First-principles data

TiIrSi (P-62m) by hybrid DFT (HSE06) -> calculated band gap 0.00 eV
VTi$_{3}$Si$_{2}$Ge$_{2}$ (Pm) by DFT (PBEsol) -> bulk modulus 151 GPa
W$_{4}$Si$_{3}$C (Fmm2) by DFT (LDA) -> calculated band gap 0.00 eV
Ba3CaSe4 (P4/mmm) by RS-DDH -> calculated smallest direct gap 3.174 eV
ordered In$_{0.25}$Ga$_{0.75}$N (R3m) by DD-RSH-CAM -> calculated band gap 1.94 eV [measured: In0.25Ga0.75N (alloy, P63mc): band gap = 2.55 eV (film, 105 nm, 295 K, optical transmission)]
Ga7P4As3 (R3m), on the lattice of Al7P4As3 by DFT (PBEsol) (remark: doubtful) -> static dielectric constant 14.1
YAlH$_{6}$ (R-3m) by PET-MAD-S 1.6 (machine-learned potential) -> lowest optical phonon at the zone centre (negative if imaginary) -244.7 cm⁻¹
Ba$_{2}$LaNbO$_{6}$ (C2/m) by hybrid DFT (HSE06) -> lowest optical phonon at the zone centre (negative if imaginary) 61.47 cm⁻¹
MgHg4S3Te2 (I-4m2) by vdW-DF3-opt1 -> volume 29.0 Å³/atom
Li$_{2}$CdSiSe$_{3}$Te (Cm) by WC -> formation energy -0.72 eV/atom
Ti$_{2}$N$_{2}$O (I4/mmm) by hybrid DFT (HSE06) -> calculated smallest direct gap 2.139 eV, shear modulus (Hill average) 52.75 GPa, Young's modulus (Hill average) 144.9 GPa, elastic constant C11 242.1 GPa, elastic constant C12 190.5 GPa, elastic constant C13 141.2 GPa
La$_{2}$CuAuZn$_{4}$Sn$_{2}$ (Amm2) by hybrid DFT (HSE06) -> formation energy -0.53 eV/atom
K$_{2}$AuAgS$_{2}$ (C2/m) by WC (remark: doubtful) -> hole mass (harmonic mean over directions) 0.407 m_e
GePb$_{2}$Si$_{2}$C$_{4}$Sn (P1) by hybrid DFT (HSE06) -> calculated smallest direct gap 1.306 eV
B2 YAl by DFT (r2SCAN) (remark: without LO-TO splitting) -> highest zone-center phonon 236 cm-1
PtIr2Cu3 (P-6m2) by optB88-vdW -> density of states within about 0.2 eV of the Fermi level 1.092 states/eV per atom